DSH run on CsLaO2 [R3m] finished: calculated band gap = 5.60 eV
GFN1-xTB (tight binding) run on WSi5C6 [C222] finished: density of states within about 0.4 eV of the Fermi level = 0.439 states/eV per atom, shear modulus (Hill average) = 81.77 GPa, Young's modulus (Hill average) = 214.9 GPa, Poisson's ratio (Hill average) = 0.314, longitudinal speed of sound in a polycrystal = 8.076 km/s, transverse speed of sound in a polycrystal = 4.207 km/s
PBEsol run on CoGe2 [C2/m] finished: formation energy = -0.20 eV/atom
BEEF-vdW run on Al5P3As2 [R3m] finished: electron effective mass = 0.35 m_e
BEEF-vdW run on Sc4In3N7 [R3m], -3% uniaxial strain along [0001] finished: energy relative to the unstrained cell = 11.26 meV/atom, uniaxial stress, positive in tension = -9.567 GPa
LDA run on WFe2Ni [I4/mmm] finished: magnetic moment = 0.72 μB/atom
HSE06 run on MnPtBr6 [R-3] (remark: not the ground state) finished: calculated band gap = 2.01 eV
r2SCANh run on Sc2YAlN4 [P3m1] finished: calculated smallest direct gap = 2.849 eV
LDA run on SiBiSe3 [P-31m] finished: formation energy = -0.37 eV/atom
r2SCAN run on MgGeN2 [I-42d], -1.2% biaxial strain in the (110) plane finished: volume = 11.5 Å³/atom
EAM (force field) run on Ni9Cu2Ag [C2/m] finished: transverse speed of sound in a polycrystal = 2.593 km/s, elastic Debye temperature = 380.8 K
r2SCAN run on half-Heusler ScRhTe finished: calculated smallest direct gap = 0.836 eV
PBEsol run on Nb2Ru2CN3 [P2/m] finished: elastic Debye temperature = 570.0 K
HSE06 run on TaW4Nb [Cmm2] (remark: doubtful: it includes the strain energy of another functional's geometry) finished: formation energy = -0.03 eV/atom
PBEsol run on LiAgAl2Te3Se [Cm] finished: volume = 27.7 Å³/atom
r2SCAN run on Al2B2As3P [Pm] finished: hole mass (harmonic mean over directions) = 0.390 m_e, highest zone-centre vibration of the computed cell = 629.6 cm⁻¹, energy of mixing from AlBP2 and AlBAs2 in the Pmn21 structure = 28.68 meV/atom
r2SCAN+SOC run on Zr4GaSnN2 [P-6m2] finished: density of states within about 0.2 eV of the Fermi level = 0.432 states/eV per atom
HSE06 run on Pd3Zn [Pm-3m] (remark: doubtful) finished: density of states within about 0.2 eV of the Fermi level = 0.753 states/eV per atom
rev-vdW-DF2 run on B2 RuAl, -1.5% uniaxial strain along [111] finished: volume = 13.4 Å³/atom [measured: unstrained RuAl (Pm-3m): volume 13.39 Å³/atom (diffraction)]
HSE06 run on CaCu2GeS4 [I222] finished: volume = 20.8 Å³/atom
PBEsol run on VCrNi10 [C2/m] finished: magnetic moment = 0.13 μB/atom
GW (G₀W₀@PBE) run on SiGe [I2_12_12_1] finished: calculated band gap = 0.85 eV [measured: Si0.5Ge0.5 (alloy, amorphous): optical gap 1.43 eV (film, hydrogenated a-Si,Ge:H, about 50 at.% Ge, magnetron sputtered, Tauc plot)]
PET-MAD-S 1.6 (machine-learned potential) run on Zr6Ga2P [P-62m] finished: volume = 20.1 Å³/atom
HSE06 run on AgZrZn2 [Amm2], on the lattice of MgZrZn2 finished: density of states within about 0.2 eV of the Fermi level = 0.478 states/eV per atom, mean Fermi velocity = 4.667 10⁵ m/s